Computed values

Formula & Symmetry & System & Theory & Remark & Result & experimental value \\
\hline
Al₄GaIn₂Sb₇ & Imm2, #44 & - & PET-OMAD-S (machine-learned potential) & - & lowest optical phonon at the zone centre (negative if imaginary) 33.52 cm⁻¹ & - \\
Ga₂In₂SSe₃ & P3m1, #156 & - & PBE+D3(BJ) & - & formation energy -0.53 eV/atom & - \\
GaSb₂Sc & P3m1, #156 & - & PW91 & - & calculated smallest direct gap 0.385 eV & - \\
GaInSe₂ & - & nanosheet, biaxially strained in plane by +2.4% & GGA-PBEsol & - & mean distance to the nearest neighbour 2.575 Å; height between the outermost atoms 5.004 Å; shortest distance from Ga to its first shell of neighbours 2.529 Å; longest distance from Ga to its first shell of neighbours 2.611 Å & - \\
magnesium tin nitride (MgSnN₂) & P3m1, #156 & - & GGA-PBEsol & doubtful & elastic constant C44 48.17 GPa; Poisson's ratio (Hill average) 0.300; longitudinal speed of sound in a polycrystal 6.257 km/s; transverse speed of sound in a polycrystal 3.344 km/s; elastic Debye temperature 461.0 K & - \\
Al₄AsIn₄P₄Sb₃ & R3m, #160 & - & PET-MAD-S 1.6 (machine-learned potential) & - & lowest optical phonon at the zone centre (negative if imaginary) 41.40 cm⁻¹ & - \\
L10 FeNi & - & (100) biaxial strain, ε = -1.5% & GGA-PBEsol & - & density of states within about 0.2 eV of the Fermi level 0.640 states/eV per atom; mean Fermi velocity 4.514 10⁵ m/s; spin polarisation near the Fermi level -27.79 %; largest spin moment on one atom 2.497 μB; energy relative to the unstrained cell 7.798 meV/atom; mean in-plane stress, positive in tension -7.464 GPa & unstrained FeNi (alloy, Fm-3m): ordered moment 2.6 μB (for Fe, neutron diffuse scattering) \\
GaAl3N4 & Cm & -1.5% biaxial strain in the (001) plane & r2SCAN meta-GGA & - & hole mass (harmonic mean over directions) 0.695 m_e & - \\